formula & symmetry & experiment & method & remark & ΔH$_f$ [eV per atom] \\
\hline
CaNiPb & P4/nmm & - & r²SCAN & - & -0.33 \\
Ti$_3$N$_4$ & Pnma & - & GGA-PBEsol & doubtful: two programs disagree under PBEsol & -1.49 \\
Hf$_3$Se$_3$S$_2$Te & P1 & - & rev-vdW-DF2 & - & -1.43 \\
GaPbTlCl$_6$ & P3 & - & GGA-PBEsol & - & -1.12 \\
ZrPd2In & Fm-3m & - & PET-OMAD-S (machine-learned potential) & - & -0.73 \\
AuYSrS$_3$ & Cmcm & - & r²SCAN & - & -1.81 \\
MnCrCaP$_2$ & I$\bar{4}$m2 & - & HSE & doubtful: it relaxed to a cell whose proportions differ from the given one's by over 8% & -0.55 \\
LiNa$_2$BrI$_2$ & Cmcm & - & r²SCAN & - & -1.64 \\
PbCu$_2$Te$_3$ & Imm2 & - & rev-vdW-DF2 & - & -0.03 \\
Pb2CdS3 & Immm & - & GGA-PBEsol & - & -0.54 \\
ordered YTe$_{0.5}$S$_{0.5}$ & P6$_3$/mmc & - & BEEF-vdW & - & -1.72 \\
CuRu & Amm2 & - & HSE & - & 0.33 \\
Sn$_2$Al$_3$RhY$_3$ & P$\bar{6}$2m & - & MS-B86bl & - & -0.82 \\
Sb4SSe3Te2 & R3m & - & r2SCAN+D3(BJ) & - & -0.21 \\
LaAgMgCa & F$\bar{4}$3m & - & GGA-PBEsol & - & -0.15 \\
Co2PtNi & I4/mmm & - & PET-OMat-S (machine-learned potential) & - & -0.07 \\
Al$_4$InN$_3$As$_2$ & I$\bar{4}$m2 & - & HSE & - & -0.67 \\
CrTaAs2 & P-3m1 & - & r2SCAN+rVV10 & - & -0.45 \\
Al$_2$Cu$_2$NiIrW$_2$ & P$\bar{4}$m2 & - & HSE & doubtful: it includes the strain energy of another functional's geometry & 0.02 \\
Pt$_2$Mo & I4/mmm & - & rev-vdW-DF2 & - & -0.22 \\
AlAgAuY & F$\bar{4}$3m & - & GGA-PBEsol & - & -0.57 \\
Sc$_2$Co & I4/mcm & formation enthalpy -80.2 kJ/mol (give or take 0.02, by direct synthesis calorimetry) & GGA-PBEsol & - & -0.26 \\
Mo$_4$Ta$_3$ & R3m & - & HSE & doubtful: it includes the strain energy of another functional's geometry & -0.15 \\
ordered Ca$_3$Mg$_{0.5}$Cd$_{1.5}$Al & I4mm & - & r2SCAN+SOC & - & -0.27 \\
Sn$_4$SrSeS$_4$ & Imm2 & - & r²SCAN & - & -0.81 \\
TlBiSTe & R3m & - & r²SCAN & - & -0.42 \\
CoTiSi & P4/nmm & - & r2SCAN+rVV10 & - & -0.73 \\
NiMo & P4/nmm & - & RPA@r2SCAN & - & 0.10 \\
HfSr$_2$O$_4$ & Pbam & - & MACE-MPA-0 (machine-learned potential) & - & -3.31 \\
Ga$_3$B$_2$P$_5$ & Imm2 & - & AM05 & - & -0.26 \\
Cd5SSe2Te2 & R3m & - & LAK & doubtful: it includes the strain energy of another functional's geometry & -0.52 \\
Pb$_4$BeS$_5$ & Immm & - & r²SCAN & - & -0.54 \\